Simulation summary

r2SCAN+D3(BJ) run on C4 O2 S4 (P21/c), at 1.5 GPa finished: average volume per atom = 15.2 Å3/atom [expt.: C4 O2 S4 (P21/c) at ambient pressure: volume = 17.27 Å³/atom (293 K, diffraction)]
SevenNet-l3i5 (machine-learned potential) run on Ni1 Si2 (Fm-3m) (remark: without LO-TO splitting) finished: ω_max(Γ) = 274 cm^-1
PET-OMAD-S (machine-learned potential) run on Al1 Pd2 Y1 (P63/mmc), +2% biaxial strain in the (0001) plane, other dimensions held finished: strain energy = 11.34 meV/atom, avg. in-plane stress (+ = tension) = 4.738 GPa
HSE06@PBE run on Al1 Cd1 Ga1 S2 Te2 (C2) finished: computed min. direct gap = 1.971 eV
BLYP run on Au1 Hf1 Si2 (P4/nmm) finished: average volume per atom = 18.1 Å3/atom
PET-OMat-S (machine-learned potential) run on Mg4 Ni1 S1 Te4 (I-4) finished: G_H = 8.91 GPa, aggregate Young's modulus Y (VRH) = 24.89 GPa, elastic stiffness constant C11 = 47.97 GPa, elastic stiffness constant C12 = 36.06 GPa, elastic stiffness constant C13 = 36.90 GPa, elastic stiffness constant C33 = 48.66 GPa
LDA run on anticotunnite Li2O finished: average volume per atom = 7.2 Å3/atom [expt.: Li2O (Fm-3m): volume = 8.23 Å³/atom (diffraction)]
r2SCAN run on Sr3FeRuO8 (R3m) (remark: doubtful) finished: average volume per atom = 14.2 Å3/atom
CHGNet 0.3.0 (machine-learned potential) run on cubic V3Si, +1% uniaxial strain along [110] finished: average volume per atom = 13.1 Å3/atom [expt.: unstrained V3Si (Pm-3n): volume = 13.24 Å³/atom (diffraction)]
MACE-MPA-0 (machine-learned potential) run on Cr1 Ta11 (Cmmm) finished: bulk modulus = 209 GPa
MACE-MPA-0 (machine-learned potential) run on Ni2AuSn (P4/mmm) finished: elastic stiffness constant C44 = 69.50 GPa, Voigt-Reuss-Hill Poisson ratio ν_VRH = 0.356, longitudinal sound velocity v_l (polycrystalline) = 3.996 km/s, isotropic aggregate V_S = 1.890 km/s, θ_D from the mean sound velocity = 257.6 K
r2SCAN run on Ba2UZnO6 (Fm-3m), +3% biaxial strain in the (001) plane finished: average volume per atom = 15.3 Å3/atom
PET-OMat-S+D3(BJ) (machine-learned potential) run on C10H4F3NO2S (P21/c), at 8 GPa (remark: without LO-TO splitting) finished: ω_max(Γ) = 3309 cm^-1
TM run on Ga2AsSb (Amm2) (remark: doubtful: it includes the strain energy of another functional's geometry) finished: ΔE relative to the I-42d configuration = 14.12 meV/atom
PBEsol run on Au2Pb (Fd-3m), -1% biaxial strain in the (001) plane (remark: without LO-TO splitting) finished: ω_max(Γ) = 189 cm^-1
HSEsol run on beta′-TaRu finished: DOS within ~0.2 eV of E_F = 0.658 states/eV per atom, avg. Fermi velocity v_F = 7.678 10⁵ m/s
HSE06 run on Au1 Ga2 Ni1 Zn4 (P4/mmm) (remark: doubtful: it includes the strain energy of another functional's geometry) finished: E_f = -0.06 eV/atom
PBEsol+U run on Al3 Cr1 O8 Zn2 (R-3m) finished: total magnetic moment per atom = 0.21 μ_B/atom
HSE06+D3(BJ) run on Hf1 Se6 Ti2 (P-31c) (remark: doubtful: it includes the strain energy of another functional's geometry) finished: energy measured from that of the P-31m ordering with an unlike-pair fraction of 67% = -0.673 meV/atom
r2SCAN run on Ag1 Al6 Ni1 Ru2 (Amm2) finished: average volume per atom = 13.8 Å3/atom
LDA run on Sc6Bi2SbTe3 (C2/m), -1.5% biaxial strain in the (001) plane finished: DOS within ~0.4 eV of E_F = 0.569 states/eV per atom
HSE06 run on Ag4 Ge2 S4 Se1 Te1 (Cm), +2% biaxial strain in the (001) plane, other dimensions held finished: computed band-gap energy = 1.38 eV
RPA@r2SCAN run on C1 Zr2 (P-3m1) finished: E_f = -0.68 eV/atom
MACE-MPA-0 (machine-learned potential) run on MnFeCo2As2 (Pmc21) finished: bulk modulus = 141 GPa
vdW-DF2 run on Ba2 Ir1 La1 O6 (C2/m), +1% biaxial strain in the (001) plane finished: DOS within ~0.2 eV of E_F = 0.383 states/eV per atom, electron spin polarization in an energy window around E_F = -89.21 %, largest local magnetic moment (spin contribution) = 1.099 μ_B
r2SCAN run on Al4 As3 Ga2 Sb3 (P3m1) finished: average volume per atom = 26.1 Å3/atom
PBEsol run on Be1 Cd1 Hg1 Se3 (P3m1), +1% biaxial strain in the (0001) plane (remark: doubtful: the gap is so narrow that the bands may be inverted) finished: directionally averaged hole effective mass (harmonic mean) = 0.106 mₑ
HSE06 run on Al1 Bi3 Mo4 N12 (C2) finished: calculated density = 6.896 g/cm^3, nearest-neighbor distance averaged over all atoms = 1.902 Å, cell parameter a = 10.62 Å, cell parameter along the b axis = 9.585 Å, c lattice constant = 5.989 Å, angle β between the conventional lattice vectors a and c = 107.7 degrees
PBEsol run on Cs4CdZnSn2 (C2/m) finished: bulk modulus = 12 GPa
HSEsol run on Cu2 Ni1 O4 Sn1 (P2/m), spins 90° spiral finished: total magnetic moment per atom = 0.00 μ_B/atom
PBEsol run on Co3 Ir3 Ta1 W1 (Amm2), at 10 GPa finished: total magnetic moment per atom = 0.00 μ_B/atom
SevenNet-0 (machine-learned potential) run on Zr6CBi (R-3) finished: bulk modulus = 79 GPa